DFT results

| Compound | Space group | System | Method | Remark | Result | observed |
|---|---|---|---|---|---|---|
| SiPb | #119 | - | r²SCAN | - | volume 24.2 Å³ per atom | - |
| MgCo2In | P4/mmm | - | PBEsol | without LO-TO splitting | highest phonon wavenumber at q = 0 (without LO–TO splitting) 324 cm⁻¹ | - |
| Pd4AuCuSn4 | #6 | +3.6% strain applied along the [010] axis | r²SCAN | - | maximum distance from Pd to its first-shell neighbors 3.090 angstrom; mean lateral strain ε_lat -1.161 % | - |
| Pb4P5N3 | #146 | - | PET-OMat-S (machine-learned potential) | - | heat of formation 0.22 eV/atom | - |
| CuScSe2 | #156 | - | PET-OMat-S (machine-learned potential) | - | volume 21.3 Å³ per atom | - |
| NaHoO2 | R-3m | - | TASK | - | net magnetization 1.00 Bohr magnetons per atom | - |
| Sr3MnN3 | #176 | (0001) in-plane biaxial strain of -0.5% | r²SCAN | - | out-of-plane strain normal to (0001) 0.328 % | - |
| LiYO2 | #129 | - | MGGAC | - | electron band mass 0.57 m_e | - |
| Co2Cu5Ni5 | #12 | - | r²SCAN | - | avg. NN distance at the Cu site (12 neighbors) 2.495 angstrom | - |
| Hg2Be3SSe4 | R3m | - | r²SCAN | - | theoretical energy band gap 0.47 eV | - |
| CrB-type niobium monoboride | #63 | (001) in-plane biaxial strain of +0.75% | r²SCAN | - | unit-cell parameter a 3.321 angstrom; b 8.808 angstrom; c 3.154 angstrom; ρ 7.467 g cm⁻³; ⟨dNN⟩ 2.146 angstrom; min. B–1NN distance 1.876 angstrom | NbB (Cmcm): a = 3.297, b = 8.722, c = 3.165 Å (on the paper's own axes); unstrained NbB (δ, orthorhombic, Cmcm): density 7.57 g/cm³ (theoretical density from lattice) |
| Sc2MnCdC | #123 | - | PBEsol | not the ground state; doubtful | C33 361.6 GPa; C44 73.65 GPa; Poisson's ratio (Voigt–Reuss–Hill average) 0.243; longitudinal sound velocity vl (polycrystalline) 6.461 km/s; transverse elastic wave velocity in the polycrystal 3.764 km/s; Debye temperature from elastic constants 499.0 K | - |